Compound	Symmetry	Theory	Volume [Å³ per atom]	experimental value
Ba2B10O17	P-1, #2	rVV10	10.8	volume = 10.64 Å³/atom (296 K, diffraction)
B2 NiGa	Pm-3m, #221	r2SCAN-L	12.2	volume = 12.02 Å³/atom (diffraction)
B1 RbCl	-	r2SCAN+rVV10	35.1	volume = 35.63 Å³/atom (diffraction)
kieserite-type FeSO4·H2O	-	rVV10	10.2	volume = 10.10 Å³/atom (113 K, diffraction)